DFT results

Formula & Symmetry & System & Method & Theoretical band gap [eV] & experiment \\
\hline
tetragonal SrHfO3 & I4/mcm & +1.5% biaxial strain in the (110) plane & DFT-r2SCAN & 4.56 & unstrained SrHfO3 (cubic perovskite, Pm-3m): band gap = 6.1 eV \\
YHf2N3 & P-3m1 & - & vdW-DF2 & 0.00 & - \\
gallium aluminum nitride GaAlN₂ & R-3m & at 16 GPa & DD-RSH-CAM & 4.90 & - \\
RbCdIrBrCl₅ & P1 & - & DFT-PBEsol & 2.10 & - \\
Ca₆Mg₂CuAg₃ intermetallic & I4mm & - & r²SCAN+SOC & 0.00 & - \\
Ga₅PAs₄ & I-4m2 & -1.6% equibiaxial strain in (001) & DFT-HSE06 & 1.64 & unstrained Ga5PAs4 (alloy, F-43m): band gap = 1.62 eV (300 K) \\
calcium phosphide Ca₅P₈ & C2/m & - & LAK & 1.69 & - \\
BaSc₃Al₈ intermetallic & P3m1 & - & HISS+SOC & 0.00 & - \\